Calculated properties

Mo₂IrCo (P3m1, No. 156), under biaxial strain of -0.5% in the (0001) plane by DFT (PBEsol) => near-Fermi-level density of states (DOS, window half-width ≈ 0.2 eV) 0.946 states/eV per atom, average band velocity magnitude at E_F 3.586 10⁵ m/s, spin polarisation of the electronic states near the Fermi level -19.83 %, maximum spin magnetic moment on a single atom 0.711 Bohr magnetons, strain energy 1.342 meV/atom, average in-plane normal stress (+ tensile, − compressive) -2.962 GPa
NiCoB₂ (Pmn2₁, No. 31) by PET-OMat-S (machine-learned potential) => cell volume per atom 7.9 A^3/atom
SrSi₂ (P4₁32, No. 213), under biaxial strain of -1.5% in the (111) plane by DFT (PBEsol) => cell volume per atom 22.4 A^3/atom; vs measured: unstrained SrSi2 (P4332): volume 23.04 Å³/atom (diffraction)
Sr₂SnPbO₆ (P4/mmm, No. 123) by DFT (PBEsol) => density of states at the Fermi energy 0.060 states/eV per atom